GeP (C2/m): calculated and measured properties

### Formation energy
| source | value | notes |
|---|---|---|
| PBE+D3(BJ) | -0.024 eV/atom | calculated |
| PET-OMAD-S+D3(BJ) (machine-learned potential) | -0.027 eV/atom | calculated |
| MACE-MPA-0+D3(BJ) (machine-learned potential) | -0.002 eV/atom | calculated |
| lab | -21 kJ/mol, or -0.109 eV/atom | formation enthalpy, 298.15 K |
| lab | -21 kJ/mol, or -0.11 eV/atom | formation enthalpy, 298.15 K |
| lab | -24.3 kJ/mol, or -0.126 eV per atom | formation enthalpy, give or take 0.016, relative to white phosphorus, at 298 K, from the dissociation pressure |

### Volume
| source | value | notes |
|---|---|---|
| MACE-MPA-0+D3(BJ) (machine-learned potential) | 20.73 Å³/atom | calculated |
| PET-OMAD-S+D3(BJ) (machine-learned potential) | 18.56 Å³/atom | calculated |
| SevenNet-l3i5+D3(BJ) (machine-learned potential) | 18.93 Å³/atom | calculated |
| PBE+D3(BJ) | 19.73 Å³/atom | calculated |
| PET-OMat-S+D3(BJ) (machine-learned potential) | 19.48 Å³/atom | calculated |
| lab | 20.75 Å³/atom | 90 K, diffraction |

### Band gap
| source | value | notes |
|---|---|---|
| DFT (LDA) | 0.28 eV | calculated |
| PBE+D3(BJ) | 0.31 eV | calculated |
| optB86b-vdW | 0.32 eV | calculated |
| PBE0@PBE | 1.27 eV | calculated |
| PBEsol+D3(BJ) | 0.26 eV | calculated |
| r²SCAN+D3(BJ) | 0.46 eV | calculated |
| PBE+D3 | 0.31 eV | calculated |
| r²SCAN+rVV10 | 0.45 eV | calculated |
| PBE+rVV10L | 0.30 eV | calculated |
| HSE06@PBE | 0.74 eV | calculated |
| DFT-PBEsol | 0.27 eV | calculated |
| hybrid DFT (HSE06) | 0.81 eV | calculated |
| revPBE+D3(BJ) | 0.33 eV | calculated |
| lab | 0.9 eV | - |